Computed values

SrBiMnO4 (C2, no. 5) by r2SCAN -> maximum local spin moment 3.760 Bohr magnetons
RbMnBr3 (P6_3/mmc, no. 194), spins alternating (0001) planes by PBE -> maximum local spin moment 4.266 Bohr magnetons, ΔE vs. FM start -56.04 meV per Mn atom; vs expt.: RbMnBr3 (CsNiCl3 type, P63/mmc): ordered moment 3.6 μB (for Mn, extrapolated to 0 K, neutron diffraction)
ScAu2FeO4 (C2/m, no. 12), +1% biaxial strain in the (001) plane by PBE0 -> maximum local spin moment 4.207 Bohr magnetons
MnBr2, two-dimensional crystal, on the lattice of FeBr2 by PBEsol -> maximum local spin moment 4.271 Bohr magnetons
AgCrSSe (R3m, no. 160), +0.5% uniaxial strain along [0001] by PBEsol -> maximum local spin moment 2.711 Bohr magnetons, E_strained − E_unstrained 0.135 meV per atom, uniaxial tensile stress (negative in compression) 0.491 GPa
PrBi2O4Br (P4/mmm) by HSE06 -> maximum local spin moment 1.833 Bohr magnetons
MnFeAs (P-62m, no. 189) by r2SCAN -> maximum local spin moment 3.422 Bohr magnetons; vs expt.: MnFeAs (tetragonal, P4/nmm): ordered moment 3.6 μB (for Mn, 290 K)
CaFe2S4 (I4_1/amd, no. 141), at 3 GPa by HSEsol -> maximum local spin moment 1.234 Bohr magnetons
Y2Co3Ga9 (Cmcm) by PBE -> maximum local spin moment 0.000 Bohr magnetons
YNiBi (F-43m), on the lattice of YPtBi by WC -> maximum local spin moment 0.000 Bohr magnetons
La2Ni5Cu5 (Pmmm, no. 47) by PBE -> maximum local spin moment 0.000 Bohr magnetons
MnCr2O4 (I4_1md, no. 109) by LDA -> maximum local spin moment 3.550 Bohr magnetons
Mg2CoMnO5 (Ima2, no. 46) by r2SCAN -> maximum local spin moment 3.010 Bohr magnetons
MnPSe3 (R-3, no. 148), +4.5% shear strain between [11-20] and [1-100] by LDA -> maximum local spin moment 3.958 Bohr magnetons; vs expt.: unstrained MnPSe3 (layered rhombohedral, R-3): ordered moment 4.666 μB (powder, for Mn, 15 K, neutron magnetic PDF)
ZnCr2O2Se2 (Cm, no. 8), spins ferromagnetic by PBEsol -> maximum local spin moment 2.498 Bohr magnetons
Tl2MnO2F (C2/m, no. 12) by PBE+U -> maximum local spin moment 4.560 Bohr magnetons
Cs2CoSe2O6 (C2/m, no. 12) by PBE+U -> maximum local spin moment 2.750 Bohr magnetons
MnSe (F-43m, no. 216), spins alternating (001) planes by LDA -> maximum local spin moment 3.671 Bohr magnetons, ΔE vs. FM start -349.9 meV per Mn atom
KLiMn3O6 (C2, no. 5) by PBEsol -> maximum local spin moment 3.543 Bohr magnetons
spinel CdCr2S4, spins ferromagnetic by r2SCAN -> maximum local spin moment 2.806 Bohr magnetons; vs expt.: CdCr2S4 (normal cubic spinel, Fd-3m): ordered moment 3 μB (single crystal, for Cr, 2 K, SQUID magnetometry)
Rb2ZnNiCl6 (P-3m1) by PBEsol -> maximum local spin moment 1.417 Bohr magnetons
SbVO4 (Cmmm) by PBEsol (remark: doubtful) -> maximum local spin moment 1.351 Bohr magnetons
Na2CuF4 (P21/c) by r2SCAN -> maximum local spin moment 0.759 Bohr magnetons
CsMnBi (P4/nmm, no. 129), on the lattice of RbMnBi by PBE -> maximum local spin moment 3.855 Bohr magnetons; vs expt.: unstrained CsMnBi (P4/nmm): ordered moment 4.33 μB (powder, for Mn, 8.5 K, neutron diffraction)
rutile MnF2 (P4_2/mnm, no. 136) by mBJ (remark: not the ground state) -> maximum local spin moment 4.724 Bohr magnetons; vs expt.: ordered moment 5.12 μB (for Mn, neutron powder diffraction)
MgY4Ni (F-43m, no. 216) by PBE -> maximum local spin moment 0.000 Bohr magnetons
goethite (HFeO2), spins alternating (010) planes by WC -> maximum local spin moment 3.704 Bohr magnetons; vs expt.: HFeO2 (α (goethite), Pnma): ordered moment 4 μB (for Fe)
CoVAsO6 (Cc) by PBE -> maximum local spin moment 2.519 Bohr magnetons
EuIr2Ga3 (Cmcm, no. 63) by PBE+U -> maximum local spin moment 6.730 Bohr magnetons
MgMnOS (Cm, no. 8), +3.6% uniaxial strain along [100] by PBEsol+U -> maximum local spin moment 4.140 Bohr magnetons
CsNiCl3 (P6_3/mmc, no. 194), -1.2% uniaxial strain along [0001] by r2SCANh -> maximum local spin moment 1.633 Bohr magnetons; vs expt.: unstrained CsNiCl3 (P63/mmc): ordered moment 0.9 μB (for Ni, neutron diffraction)
Na4RuIrO6 (C2, no. 5), +1% uniaxial strain along [100] by PBEsol -> maximum local spin moment 1.498 Bohr magnetons, E_strained − E_unstrained 0.493 meV per atom, uniaxial tensile stress (negative in compression) 1.571 GPa